Computed values

According to HSE06, CdZnGe2Sb4 [I-4] has a computed Eg^dir of 0.242 eV. At the SCAN level, LiTiPdTl [F-43m] shows a computed Eg^dir of 1.155 eV. At the HSE06 level, MgCd3S2Se2 [R3m] (at 4.5 GPa) shows a computed Eg^dir of 1.950 eV. According to r2SCAN, SrZrSi2O7 [C2] has a computed Eg^dir of 5.354 eV. In experiments on AgCuS (room-temperature orthorhombic (beta), Cmc21), the band gap is 1.25 eV (powder, 300 K, diffuse reflectance). At the DD-r2SCANH+SOC level, silver copper sulfide [Cmcm] shows a computed Eg^dir of 0.946 eV. As measured, GaAl2N3 (alloy, P63mc) has a band gap of 4.87 eV (film, optical transmittance and reflectance). At the HSE06 level, GaAl2N3 [Imm2] (at 6 GPa) shows a computed Eg^dir of 4.662 eV. At the HISS+SOC level, Ba2LuPO6 [Fm-3m] shows a computed Eg^dir of 7.175 eV. At the MN12-SX level, ZnWN2 [P63/mmc] (-2.25% biaxial strain in the (10-10) plane, other dimensions held) shows a computed Eg^dir of 2.566 eV. At the HSE06 level, BaCaMgTe3 [Cmcm] shows a computed Eg^dir of 2.359 eV. At the DD-RSH-CAM level, CsRbV2N4 [F-43m] (+1% uniaxial strain along [110]) shows a computed Eg^dir of 1.375 eV. According to HSE06, half-Heusler TiPtGe (-1.5% biaxial strain in the (110) plane) has a computed Eg^dir of 2.503 eV. At the HISS+SOC level, Pb3ZnSn2S6 [C2/m] (on the lattice of Pb3CdSn2S6) shows a computed Eg^dir of 0.973 eV. According to PBEsol, spinel CdIn2O4 [Fd-3m] (+0.5% uniaxial strain along [001]) has a computed Eg^dir of 1.024 eV. According to HSE06, double perovskite MgLa2GeO6 (at 15 GPa) has a computed Eg^dir of 6.117 eV. According to DD-r2SCANH, BaMg2As2O8 [R-3] (at 4.5 GPa) has a computed Eg^dir of 7.637 eV. According to HSEsol, CdZn2S2Se [I-4m2] (at 3 GPa) has a computed Eg^dir of 2.425 eV. At the PBEsol0 level, Mg2GaBiO6 [R3] (-4.5% biaxial strain in the (10-10) plane, other dimensions held) shows a computed Eg^dir of 4.368 eV, a total energy per atom referenced to zero strain of 62.22 meV per atom and a direction-averaged in-plane stress σip (positive for tension) of -22.42 GPa. According to rSCAN, Re4S4Te3Se [R3m] (+1% biaxial strain in the (0001) plane, other dimensions held) (remark: doubtful: the gap is so narrow that the bands may be crossed or inverted) has a computed Eg^dir of 0.632 eV. At the HSE06 level, Ge3Se4O2 [P1] (-1.2% biaxial strain in the (010) plane) shows a computed Eg^dir of 2.484 eV. According to LDA, Pb2MgI6 [P-31m] has a computed Eg^dir of 2.328 eV. At the r2SCANh level, indium arsenate [I4_1/a] shows a computed Eg^dir of 3.375 eV. At the LDA level, RhAsSe [P2_13] (-1.5% biaxial strain in the (111) plane) shows a computed Eg^dir of 1.232 eV. As measured, BP (F-43m) has a smallest direct gap of 4.25 eV (film, photo- and electroreflectance). According to r2SCANh, zincblende boron phosphide (+4.5% shear strain between [110] and [001]) has a computed Eg^dir of 3.610 eV, a total energy per atom referenced to zero strain of 14.89 meV per atom and a shear component of the stress tensor of 9.151 GPa. At the HSE06 level, GeTe2 [Fdd2] shows a computed Eg^dir of 1.381 eV. According to HSE06, InScO3 [Imma] (on the lattice of YScO3) has a computed Eg^dir of 2.627 eV. At the WC level, SbAlO3 [Pm-3m] shows a computed Eg^dir of 1.107 eV. At the rev-vdW-DF2 level, barium zirconium selenide [Cmmm] shows a computed Eg^dir of 0.292 eV. At the HSE12s level, ordered Ga0.2Al0.8N [R3m] (at 8 GPa) shows a computed Eg^dir of 5.027 eV. According to HSE06, InAl2BN4 [P-42m] has a computed Eg^dir of 3.336 eV. According to LDA, Ag3AsS4 [I-42m] has a computed Eg^dir of 0.156 eV. According to LAK, CdZn4SeTe4 [R3m] has a computed Eg^dir of 1.019 eV. At the HSE06 level, CaPbHf2O6 [Imm2] (+2% biaxial strain in the (100) plane) shows a computed Eg^dir of 4.539 eV.